Simulation summary

Crystal, Space group, Case, Method, Remark, Highest zone-center phonon frequency [cm-1], lab value
Ra2SrWO6, C2/m, -, PET-MAD-S 1.6 (machine-learned potential), without LO-TO splitting, 763, -
LaCu2In3, P6/mmm, -, DFT-LDA, without LO-TO splitting, 223, -
CuFe2IO6, R3, -, r2SCAN meta-GGA, without LO-TO splitting, 639, -
YHf2N3, P-3m1, uniaxially strained by +2% along [0001], DFT (PBEsol), without LO-TO splitting, 522, -
CaAl2As2, R-3m, -, DFT-LDA, without LO-TO splitting, 427, -
hexagonal iron monogermanide, P6/mmm, uniaxially strained by -3.6% along [1-100], HSE06 hybrid DFT, without LO-TO splitting, 339, "unstrained FeGe (cubic B20, P213): highest zone-centre phonon = 290 cm⁻¹ (single crystal, far-infrared reflectivity)"
AuPd, I41/amd, -, EAM (force field), without LO-TO splitting, 168, -
Y2PdTe, R3m, -, DFT (PBEsol), without LO-TO splitting, 179, -
CsC2O2, C2/m, uniaxially strained by -1.2% along [010], r2SCAN meta-GGA, without LO-TO splitting, 1790, -
PdSiTe, F-43m, -, DFT (PBEsol), without LO-TO splitting, 164, -
Al3Co2, P-3m1, -, PET-OMat-S (machine-learned potential), without LO-TO splitting, 375, -
germanium ditelluride, Fdd2, "(001) biaxial strain, ε = +3%", r2SCAN meta-GGA, without LO-TO splitting, 253, -